Mg-Ir-Sn compound MgIr2Sn2 (space group P4/nmm)
functional: r2SCAN
c-axis length: 11.34 Å
shortest interatomic distance involving Ir: 2.561 Å

YFe2GeP (space group I4mm), +2.4% [110] uniaxial strain
functional: MACE-MPA-0 (machine-learned potential)
cell volume per atom: 14.9 A^3/atom

lanthanum nickel gallium oxide (La2NiGaO6) (space group C2/m), AFM stacking of FM (001) layers
functional: HSE06
calculated E_g: 1.87 eV

Gd2CN2O2 (space group P-3m1), biaxially strained by -0.75% in the (0001) plane
functional: PBEsol
highest spin magnetic moment among all atomic sites: 6.844 μB
strain energy E_s: 1.035 meV/atom
mean in-plane stress σ_∥ (positive = tensile): -1.572 GPa

sodium zinc tin sulfide (Na2ZnSnS4) (space group I-42m)
functional: HSE06
calculated E_g: 2.58 eV
experiment: Na2ZnSnS4 (tetragonal, I-4): band gap 3.1 eV

LHO (space group C2/m)
functional: HSE06+BSE
n_BSE(589 nm): 1.954

gallium orthoniobate (space group C2/m)
functional: OFR2
CBM effective mass: 1.83 m_0

X2 phase yttrium monosilicate, biaxially strained by +0.5% in the (010) plane
functional: HSE06
calculated lowest direct bandgap: 6.487 eV
experiment: unstrained Y2SiO5 (C2/c): optical gap 6.69 eV (8 K)

lanthanum nickel indium silicide (La2Ni4InSi3) (space group P-4m2)
functional: r2SCAN
formation energy from the elements: -0.67 eV per atom

Ga3Al3P4Sb2 (space group P3m1), keeping the Ga3Al3P4As2 lattice
functional: HSE06
mean nearest-neighbour distance: 2.348 Å
⟨d⟩ from the Sb site to its 4 NNs: 2.514 Å

ordered Al0.5Ga0.5N (space group P3m1)
functional: SCAN
cell volume per atom: 11.1 A^3/atom

ordered In0.75Al0.25P0.5Sb0.5 (space group Cm)
functional: HSE06
calculated E_g: 1.04 eV